Computed values

CoSCl8 (space group I212121); DFT-r2SCAN; mean atomic volume: 25.7 A^3/atom
orthorhombic RhNaKH5 (space group Ama2); DFT-r2SCAN; mean atomic volume: 14.0 A^3/atom
tetragonal AgLi2Si2 (space group I41/amd); DFT-r2SCAN; mean atomic volume: 15.7 A^3/atom
monoclinic ordered Cd0.75Zn0.25Te (space group C2); r²SCAN+rVV10; mean atomic volume: 32.8 A^3/atom
monoclinic CsGeF3 (space group P21/m); DFT-r2SCAN; mean atomic volume: 22.8 A^3/atom
monoclinic Cs3SiS3 (space group C2/m); r²SCAN+rVV10; mean atomic volume: 33.7 A^3/atom
hexagonal Tl2HgPd3 (space group P6/mmm); DFT-r2SCAN; mean atomic volume: 21.4 A^3/atom
Na2Zn2O3 (space group P21/c); DFT-r2SCAN; mean atomic volume: 12.7 A^3/atom [experimental value: volume 12.91 Å³/atom (diffraction)]